Calculated properties

LiBiTi2O6 in Pm, neutral O vacancy (next to 2 Ti), 30-atom cell by HSE06 (remark: doubtful) -> theoretical largest eigenvalue gap in the neighborhood of the Fermi level 2.282 eV
Zn2SiGeAs4 in I-4, Al substituting for Si, 1 in 4 by PBE+D3(BJ) -> theoretical largest eigenvalue gap in the neighborhood of the Fermi level 0.671 eV, theoretical gap between the highest occupied and lowest unoccupied levels 0.000 eV
Bi2 Ge1 Sb2 Te7 in P3m1, neutral vacant bismuth site (site 1 of 2), 48-atom host supercell by rVV10 -> theoretical largest eigenvalue gap in the neighborhood of the Fermi level 0.344 eV, theoretical gap between the highest occupied and lowest unoccupied levels 0.000 eV
Mg1 O6 Zn5 in R3, chlorine-on-oxygen substitution (site 4 of 4), x_Cl = 8.33% by r2SCAN -> theoretical largest eigenvalue gap in the neighborhood of the Fermi level 1.527 eV, theoretical gap between the highest occupied and lowest unoccupied levels 0.000 eV
Al2 B3 P5 in Cm, mercury-on-boron substitution (site 3 of 3), substituted fraction x = 1/9 by LDA -> theoretical largest eigenvalue gap in the neighborhood of the Fermi level 0.667 eV, theoretical gap between the highest occupied and lowest unoccupied levels 0.000 eV
K2 Pt1 S2 in C2/m, copper-on-platinum substitution, substituted fraction x = 1/7 by LDA -> theoretical largest eigenvalue gap in the neighborhood of the Fermi level 0.773 eV, theoretical gap between the highest occupied and lowest unoccupied levels 0.168 eV
MgCd2SeTe2 in P3m1, Cl substituting for Se, 1 in 4 by r2SCAN -> theoretical largest eigenvalue gap in the neighborhood of the Fermi level 0.855 eV, theoretical gap between the highest occupied and lowest unoccupied levels 0.000 eV
Sn2Ge2SeTe3 in Pm, Bi substituting for Sn (8-fold site), 1 in 8 by LDA -> theoretical largest eigenvalue gap in the neighborhood of the Fermi level 0.207 eV, theoretical gap between the highest occupied and lowest unoccupied levels 0.000 eV
W3MoSe6Te2 in P-6m2 by HSE06 -> theoretical largest eigenvalue gap in the neighborhood of the Fermi level 0.610 eV, theoretical gap between the highest occupied and lowest unoccupied levels 0.610 eV
MgSiO3 in C2/m by LDA -> theoretical largest eigenvalue gap in the neighborhood of the Fermi level 4.678 eV, theoretical gap between the highest occupied and lowest unoccupied levels 4.678 eV [expt.: MgSiO3 (enstatite, Pbca): band gap = 8.8 eV (300 K, normal-incidence specular reflectance)]
In4Al2As5Sb in Cm, neutral Sb-on-As antisite (site 4 of 5), 36-atom cell by revPBE -> theoretical largest eigenvalue gap in the neighborhood of the Fermi level 0.334 eV, theoretical gap between the highest occupied and lowest unoccupied levels 0.334 eV
Ba2 O6 Ti1 Zr1 in Cm by PBEsol -> theoretical largest eigenvalue gap in the neighborhood of the Fermi level 2.415 eV, theoretical gap between the highest occupied and lowest unoccupied levels 2.415 eV [expt.: Ba2 O6 Ti1 Zr1 (alloy, Pm-3m): band gap = 3.3 eV (diffuse reflectance)]
Ge1 Sb2 Se4, 2D sheet by PBE0@PBE (remark: doubtful: the step to a band edge, which was taken from another method's bands, may not hold here) -> theoretical largest eigenvalue gap in the neighborhood of the Fermi level 0.951 eV, theoretical gap between the highest occupied and lowest unoccupied levels 0.951 eV
N2 Si1 Zn1 in P3m1 by PBEsol+D3(BJ) -> theoretical largest eigenvalue gap in the neighborhood of the Fermi level 0.693 eV, theoretical gap between the highest occupied and lowest unoccupied levels 0.693 eV
cubic SrTiO3 in Pm-3m, gallium-on-titanium substitution, substituted fraction x = 1/8 by r2SCAN+rVV10 -> theoretical largest eigenvalue gap in the neighborhood of the Fermi level 2.341 eV, theoretical gap between the highest occupied and lowest unoccupied levels 0.000 eV [expt.: undoped SrTiO3 (cubic perovskite, Pm-3m): band gap = 3.2 eV]
Al2PAs in R3m, neutral P vacancy, 28-atom cell by HSE06+D3(BJ) -> theoretical largest eigenvalue gap in the neighborhood of the Fermi level 1.300 eV, theoretical gap between the highest occupied and lowest unoccupied levels 0.000 eV, total magnetization of the cell 1 μ_B, maximum site-projected spin moment 0.058 μ_B